When In6As2SeS3 (space group C2) is calculated with PET-MAD-S 1.6 (machine-learned potential), the volume is 23.0 Å³ per atom. When tellurium(IV) oxide (TeO2) (space group Fdd2) (uniaxial strain ε = -1% along [010]) is calculated with hybrid DFT (HSE06), the volume is 16.2 Å³ per atom. Experiment gives unstrained TeO2 (P41212) a volume of 14.70 Å³/atom (diffraction). We ran DFT (r2SCAN) on MgS2 (space group Pa-3) and found that its volume is 19.0 Å³ per atom. When Ga3AsSb2 (space group P63mc) is calculated with DFT (LDA), the volume is 25.9 Å³ per atom. When NiAs-type niobium(II) sulfide (uniaxial strain ε = +2% along [1-100]) is calculated with DFT (PBEsol), the volume is 15.2 Å³ per atom. Experiment gives unstrained NbS (P63/mmc) a volume of 15.42 Å³/atom (diffraction). When Ag3AsS2Te2 (space group C2) is calculated with DFT (r2SCAN), the volume is 25.7 Å³ per atom. We ran MS-B86bl on Mg2ScPd2 (space group C2/m) (uniaxial strain ε = -0.8% along [001]) and found that its volume is 17.9 Å³ per atom. We ran SCAN+rVV10 on TaWMo2S8 (space group P3m1) and found that its volume is 18.4 Å³ per atom.